formula; space group; case; functional; result; measured
Ra2Pd2Ag; Immm; -; DFT-PBE; "density 8.82 g/cm³; cohesive energy 2.91 eV/atom; states at Fermi level 0.39 per eV per atom"; -
BaAlSn; P-6m2; -; r²SCAN, from the optical spectrum; plasma energy of the free electrons 3.35 eV; -
D022-TiGa3; I4/mmm; -; DFT-r2SCAN; volume 15.5 Å³/atom; volume 15.75 Å³/atom (diffraction)
Na2TiOBr4; Imm2; -; DFT-HSE06; computed least direct gap 3.25 eV; -
Rb2Te2; Immm; -; r²SCAN+rVV10; energy of formation -0.97 eV/atom; -
Hg5O2; P-1; -; rev-vdW-DF2; computed band gap 0.00 eV; -
CaScOsH6; F-43m; -; DFT-r2SCAN; "largest atomic moment 0.43 μB; magnetisation 0.12 T; size of the spin polarisation at Fermi level 68 %; lead of parallel spins over the best other order 29 meV per magnetic atom"; -
BaHgO2; R-3m; -; r²SCANh; energy of formation -1.77 eV/atom; -
Ba2SrAsN; Ama2; -; DFT-HSE06; volume 29.3 Å³/atom; -
KCd4As3; R-3m; -; DFT-r2SCAN; energy of formation -0.35 eV/atom; -
PbScBr4F; C2/m; -; r²SCAN+rVV10; "density 5.20 g/cm³; energy above competing phases 31 meV/atom; cohesive energy 4.00 eV/atom"; -
KZnP; P63/mmc; temperature: 300; DFT-r2SCAN; "lattice thermal conductivity in its best direction at 300 K by the Boltzmann equation in r2SCAN 8.18 W/(m K); lattice thermal conductivity in r2SCAN at 300 K in the worst direction 2.65 W/(m K); ratio of the lattice thermal conductivity in r2SCAN at 300 K in the best direction to that in the worst 3.1; mean lattice thermal conductivity with one isotope of each element at 300 K by the Boltzmann equation in r2SCAN 6.63 W/(m K); mean width of the phonons, as a share of their frequency, at 300 K by the Boltzmann equation in r2SCAN 1.0 %; free path beyond which half of the heat is carried at 300 K by the Boltzmann equation in r2SCAN 20.6 nm"; -
Zn2PoO3Cl2; P21/m; -; r²SCAN+rVV10; "density 5.61 g/cm³; energy above competing phases 32 meV/atom; cohesive energy 3.48 eV/atom"; -
MgPdAl2; Fm-3m; -; DFT-r2SCAN; volume 15.6 Å³/atom; -
NaAlSe2; I-42d; -; a calculation of effective masses (r²SCAN on HSE06's structure, without spin-orbit coupling); "hole mass in the lightest direction 0.71 mₑ; hole mass in the heaviest direction 1.58 mₑ; holes' distance to the next band at their edge 0.37 eV; electrons' least distance to the next band, among the states near their edge 0.64 eV; least vertical distance from the holes' band to the next, near its edge, in r2SCAN 0.29 eV"; -
BiSBr; P3m1; -; r²SCAN+rVV10 with independent particles and r²SCAN+rVV10's gap; "electronic permittivity by independent particles 8.17; spread of the onset of absorption between polarisations 0.03 eV"; -
CsInTe2; I4/mcm; -; r²SCAN+rVV10; volume 38.8 Å³/atom; CsInTe2 (C2/c): volume 42.56 Å³/atom (293 K, diffraction)
Sc3RuC4; Immm; element: Ru; a learned potential, harmonic, on a structure that the potential relaxed and DFT didn't; "lowest optical phonon at Γ (negative if imaginary) by a learned potential 201 cm⁻¹; highest phonon at Γ without the LO shift by a learned potential 1113 cm⁻¹; lowest phonon among the waves that double the cell (negative if imaginary) by a learned potential 18 cm⁻¹; most imaginary phonon (negative, or 0 if there is none) by a learned potential 0 cm⁻¹; top of the phonon spectrum by a learned potential 1113 cm⁻¹; mean phonon frequency by a learned potential 418 cm⁻¹"; -
SrNiSi3; I4mm; -; phonons alone in PBEsol, at 300 K; mean free path of electrons at 300 K 8.9 nm; -
CaMgAu; Pnma; -; DFT-r2SCAN; "least plasma energy over polarisations 4.17 eV; share of sunlight that a flat surface absorbs 29 %; plasmonic quality −ε1/ε2 at 633 nm 0.63; reflectance at 633 nm 69 %; transmittance of daylight through a film 10 nm thick 29 %; contrast of the reflectance between polarisations at 633 nm 5 points"; -
vacancy-ordered double perovskite Cs2PtCl6; Fm-3m; -; r²SCAN+rVV10; "highest vibration at Γ, without the longitudinal shift 333 cm⁻¹; frequency of the strongest infrared line 320 cm⁻¹; share of the strongest infrared line in the strength of all 72 %; strength of the strongest infrared line 324 km/mol per formula unit; strength per volume of all the infrared lines 1.73 km/mol per Å³"; highest zone-centre phonon 335 cm⁻¹ (powder, Raman)
Li2CaTeI2; R3m; -; r²SCAN+rVV10; computed Kane energy of the transition across the least direct gap 2.80 eV; -
In3AsSe3; Amm2; -; DFT-r2SCAN; energy of formation -0.60 eV/atom; -
NaAu3Te2; R-3m; -; DFT-r2SCAN; "electronic permittivity 6.43; lowest optical vibration at Γ 23 cm⁻¹; highest vibration at Γ, with the longitudinal shift 211 cm⁻¹"; -
Ba2BiO2(AsO4); Cmc21; -; DFT-PBEsol; energy of formation -2.12 eV/atom; -
BaPo(BO3)2; R-3; -; DFT-r2SCAN; energy of formation -2.34 eV/atom; -
TcSi; Pm-3m; -; anisotropic Eliashberg theory in PBEsol; superconducting temperature by anisotropic Eliashberg theory 9.8 K; -
Rb3(NO2)I2; P1; -; r²SCAN+rVV10; energy of formation -1.35 eV/atom; -
AgWO3; Pm-3m; -; r²SCAN, for the best-conducting or the mean polarisation; energy of the lowest plasmon for the best-conducting or the mean polarisation 2.30 eV; -
AcB3S6; R3; -; DFT-r2SCAN; volume 17.1 Å³/atom; -
LiPbF3; R-3c; -; DFT-r2SCAN; volume 11.9 Å³/atom; -
Ca3NiGa3Ge2; P-62m; -; DFT-PBE; net moment 0.00 μB/atom; -